Computed values

EAM (force field) run on Ag3Cu (space group R-3m, no. 166) (remark: without LO-TO splitting) finished: top optical phonon = 203 cm⁻¹
OFR2 run on TiSe (space group P-6m2) finished: density of states within about 0.4 eV of the Fermi level = 0.362 states/eV per atom
DFT-PBEsol run on Ge3Si2 (space group I4_1/amd, no. 141), neutral interstitial H atom (H_i), 30-atom supercell, Si-rich conditions finished: defect formation energy = 1.42 eV
DFT-PBEsol run on Ga4Al2As3P3 (space group C2, no. 5) finished: mean distance from P to its 4 nearest neighbours = 2.369 Å, mean distance from As to its 4 nearest neighbours = 2.443 Å
BLYP run on Pb3CdS4 (space group Pm-3m) finished: volume = 27.8 Å³ per atom
DFT-HSE06 run on YFe4Ge2 (100) surface (space group P4_2/mnm, no. 136), slab thickness = 3.6 Å (remark: doubtful) finished: work function = 4.32 eV
MEAM (force field) run on L10 CoPt finished: volume = 13.5 Å³ per atom [observed: volume 13.34 Å³/atom (diffraction)]
DFT-PBEsol run on Ti4FeNi (space group P4/mmm, no. 123) finished: lowest optical phonon at the zone centre (negative if imaginary) = 104.3 cm⁻¹
DFT-r2SCAN run on Rb2VF2Br4 (space group I4/mmm), (100) surface, 11.2 Å film finished: surface energy = 0.14 J/m²
DFT-HSE06 run on Rh3Zn2Sb (space group P-3m1, no. 164) finished: density of states within about 0.2 eV of the Fermi level = 0.333 states/eV per atom
DFT-r2SCAN run on AgZn5 (space group P-62m, no. 189), neutral antisite Zn on the Ag sublattice (Zn_Ag), 36-atom supercell, Zn-rich conditions finished: defect formation energy = 0.16 eV
DFT-PBEsol run on Co6Pd2Ni (space group C2/m, no. 12) finished: volume = 11.4 Å³ per atom